DFT results

Sr<sub>3</sub>As<sub>2</sub>P (space group P-62m, no. 189) by r2SCAN -> volume per atom 30.1 Å^3/atom
tin carbide Sn<sub>7</sub>C (space group Pm, no. 6) by HSE06 -> volume per atom 29.4 Å^3/atom
magnesium lead tin sulfide MgPb<sub>2</sub>SnS<sub>4</sub> (space group P2/m, no. 10) by BLYP -> volume per atom 25.8 Å^3/atom
InAlPAs (space group Pmm2), +0.75% uniaxial strain along [001] by LDA -> volume per atom 23.6 Å^3/atom
intermetallic SrHgSn (space group P6<sub>3</sub>mc, no. 186), uniaxial strain ε = -2% along [0001] by r2SCAN+SOC -> volume per atom 28.8 Å^3/atom
scandium vanadium nitride Sc<sub>3</sub>VN<sub>4</sub> (space group Cmmm, no. 65) by HSE06 -> volume per atom 10.7 Å^3/atom
cobalt platinum silicide CoPt<sub>3</sub>Si<sub>8</sub> (space group Pm-3m, no. 221) by MS-B86bl -> volume per atom 15.1 Å^3/atom
cadmium tin zinc telluride CdSnZn<sub>2</sub>Te<sub>4</sub> (space group I-4, no. 82) by PET-OMAD-S (machine-learned potential) -> volume per atom 33.2 Å^3/atom
zircon-type lutetium vanadate, +0.8% (001) biaxial strain by HSE06 -> volume per atom 13.0 Å^3/atom [experiment: unstrained LuVO4 (I41/amd): volume 12.80 Å³/atom (298 K, diffraction)]
niobium chromium carbide Nb<sub>3</sub>CrC<sub>4</sub> (space group Pm-3m, no. 221), +2% (001) biaxial strain by PBEsol -> volume per atom 10.9 Å^3/atom
Al3BN4 (space group P-43m), +0.5% biaxial strain in the (110) plane by PET-OMat-S (machine-learned potential) -> volume per atom 9.5 Å^3/atom
TiPtHg (space group P4/nmm) by MACE-MPA-0 (machine-learned potential) -> volume per atom 18.2 Å^3/atom